First-principles data

Hf2ZrTiO8 (Pmm2) (-1% biaxial strain in the (001) plane) was studied in PBEsol, where its volume equals 19.3 Å³/atom. In the lab, TiRu (Pm-3m) at ambient pressure shows a volume of 14.42 Å³/atom (diffraction). Within r2SCAN, B2 TiRu (Pm-3m) (at 3 GPa) is found to have a volume of 14.3 Å³/atom.